Simulation summary

We ran AM05 on NbWS3Se in Pmm2 and found that its density of states within about 0.4 eV of the Fermi level is 0.414 states/eV per atom.

We ran r2SCAN on a neutral Cl vacancy in vacancy-ordered double perovskite Rb2WCl6 in Fm-3m (36-atom cell) (remark: doubtful: the average over energy may be far from the value at the Fermi level itself, and can even change the other way) and found that its density of states within about 0.4 eV of the Fermi level is 0.837 states/eV per atom.

We ran LDA on MnB2 in P6/mmm (remark: not the ground state) and found that its density of states within about 0.4 eV of the Fermi level is 0.404 states/eV per atom, its spin polarisation near the Fermi level is -1.43 % and its largest spin moment on one atom is 1.684 μB. In the lab, it shows an ordered moment of 2.6 μB (powder, for Mn, neutron diffraction).

We ran PBEsol on a substitutional Cl impurity at the Te site in rock-salt LaTe (site fraction 1/16) and found that its density of states within about 0.4 eV of the Fermi level is 0.679 states/eV per atom.

When rutile-type IrO2 is calculated with PBEsol, the density of states within about 0.4 eV of the Fermi level is 0.467 states/eV per atom.

We ran PBE on iron boride (Fe2B) in I4/mcm and found that its density of states within about 0.4 eV of the Fermi level is 0.861 states/eV per atom, its spin polarisation near the Fermi level is -7.44 % and its largest spin moment on one atom is 1.670 μB. Experimentally, it has an ordered moment of 1.9 μB (tetragonal CuAl2-type, for Fe).

We ran AM05 on a substitutional C impurity at the N site in tungsten nitride (WN) in P3m1 (doped at 1 in 18, biaxially strained by +1.2% in the (0001) plane) and found that its density of states within about 0.4 eV of the Fermi level is 0.505 states/eV per atom.

We ran r2SCAN on a neutral Ta-on-Nb antisite (site 2 of 3) in HfTa2Nb3N6 in Pm (24-atom cell) and found that its density of states within about 0.4 eV of the Fermi level is 0.258 states/eV per atom.

When substitutional Ru in Fe in I4/mmm (site fraction 1/32) is calculated with RPBE, the density of states within about 0.4 eV of the Fermi level is 1.229 states/eV per atom, the spin polarisation near the Fermi level is 0.40 %, the net spin moment of the cell is 0.963 μB and the largest spin moment on one atom is 1.857 μB.

When a neutral vacant W site (next to 8 Al and 4 Cu) in W-Cu-Al compound W2CuAl5 in P4/mmm (calculated in a cell of 32 atoms) is calculated with PBEsol, the density of states within about 0.4 eV of the Fermi level is 0.233 states/eV per atom.

When Si7C3Ge4 in R3m is calculated with GFN1-xTB (tight binding), the density of states within about 0.4 eV of the Fermi level is 0.100 states/eV per atom.

When a neutral Hf-on-S antisite in Hf2CS in R-3m (calculated in a cell of 28 atoms) is calculated with LDA, the density of states within about 0.4 eV of the Fermi level is 0.396 states/eV per atom.